DFT results

GGA-PBEsol gives K2VNbO6 in P4/mmm (at 10 GPa) a cell volume per atom of 11.3 Å3/atom.

GGA-PBEsol gives NiAs-type PtPb a cell volume per atom of 21.9 Å3/atom. Measurements on PtPb (P63/mmc) find a volume of 21.49 Å³/atom (diffraction).

r²SCAN+rVV10 gives hexagonal TiPBr in P-6m2, #187 a cell volume per atom of 23.1 Å3/atom.

GGA-PBEsol gives Co2Ni2SiGe in P3m1 a cell volume per atom of 10.8 Å3/atom.